Computed values

C12H12N2O2 (P-1), at 3 GPa; rVV10; volume 7.9 Å^3/atom
hexagonal diamond Si; hybrid DFT (HSE06); volume 20.0 Å^3/atom; vs expt.: Si (Fd-3m): volume 20.02 Å³/atom (300 K, diffraction)
Si6H22N2O6P2 (P21/c); MACE-MPA-0+D3(BJ) (machine-learned potential) (remark: doubtful: it relaxed to a cell whose proportions differ from the given one's by over 8%); volume 11.9 Å^3/atom
LuScH2Br4 (P-62m); rev-vdW-DF2; volume 20.1 Å^3/atom
CrNbCN (C2/m); MACE-MPA-0 (machine-learned potential); volume 9.7 Å^3/atom
ZrPt2Mg (P42/mmc); r²SCAN+SOC; volume 17.4 Å^3/atom
V2Ir (I4/mmm); hybrid DFT (HSE06); volume 13.2 Å^3/atom
Ag8Zr (I4/mmm); DFT-PBEsol; volume 17.2 Å^3/atom